Compound, Symmetry, Case, Theory, Remark, Result, lab value
H2O7Ti3, No. 8, -, DFT-HSE06, -, calculated band gap 4.7 eV, "H2O7Ti3 (layered trititanate, C2/m): band gap 3.65 eV (nanostructure, UV-vis diffuse reflectance)"
CdI2-type NiO2, -, -, r²SCAN+U+rVV10, -, density 5.21 g/cm³; energy above competing phases 156 meV/atom, -
Lu8O27Si8, No. 1, -, DFT-r2SCAN, -, volume 13 Å³ per atom, -
Ho8Ga15Sb, P-6m2, -, DFT-HSE06, -, volume 21 Å³ per atom, -
Mg2RhAgSb2, P21/m, (001) surface, DFT-r2SCAN, "on (001), next to Ag, Mg and Sb", barrier to splitting adsorbed H2 in r2SCAN 0.66 eV; barrier to splitting gaseous H2 in r2SCAN 0.6 eV; energy of H2's fragments side by side in r2SCAN 0.18 eV; transition-state energy for splitting H2 in r2SCAN 0.60 eV, -
lanthanum ruthenium osmium silicide LaRuOsSi2, No. 119, -, DFT-r2SCAN, -, shear modulus 84 GPa; Young's modulus 208 GPa, -
GeOsSe, No. 31, -, r²SCAN+rVV10, -, net magnetic moment 0.0 μB per atom, -
sulvanite-type Cu3NbS4, -, "start: r²SCAN, carriers: holes", "G₀W₀@r²SCAN, with spin-orbit coupling where it matters, averaged at 300 K, over all directions", -, mean hole mass by G0W0 1.04 mₑ, -
Li2O6PbTe, No. 146, neutral O-site vacancy (V_O), r²SCAN+rVV10, -, change of the net moment by a vacancy 0.00 μB, -
cobalt gallium antimonide Co5Ga4Sb2, No. 12, -, DFT-r2SCAN, -, largest atomic moment 0.84 μB; magnetisation 0.00 T; size of the spin polarisation at Fermi level 0.00 %; lead of parallel spins over the best other order -19 meV per magnetic atom, -
niobium sulfide Nb2S, No. 129, -, r²SCAN+D4, -, density 6.97 g/cm³; energy above competing phases 32 meV/atom; states at Fermi level 0.68 per eV per atom, -
C40 Ge2Ta, -, -, DFT-r2SCAN, -, bulk modulus 163 GPa, -
calcium magnesium hafnium nitride CaMgHf2N4, No. 166, -, DFT-r2SCAN, -, bulk modulus 188 GPa, -
Ba3Bi2Al2O3, R32, -, DFT-r2SCAN, -, density 5.58 g/cm³; energy above competing phases 66 meV/atom; cohesive energy 4.82 eV/atom, -
As2O5, C2/c, -, r²SCAN+rVV10, -, bulk modulus 116 GPa, As2O5 (P212121): bulk modulus 78.1 GPa
HfNb4C3NH, No. 8, -, DFT-r2SCAN, -, shear modulus 168 GPa; Young's modulus 415 GPa, -